First-principles data

ZrTa$_4$N$_5$ (space group R-3m, no. 166) | r²SCAN | average volume per atom: 10.9 Å³/atom
BiCuO3 (space group R3c) | r²SCAN | average volume per atom: 11.7 Å³/atom
PbCl$_4$ (space group I-43m, no. 217) | GGA-PBE | average volume per atom: 54.0 Å³/atom [measured: PbCl4 (C2/c): volume = 30.40 Å³/atom (150 K, diffraction)]
NbAl$_2$ (space group Cmcm, no. 63) | r²SCAN | average volume per atom: 16.3 Å³/atom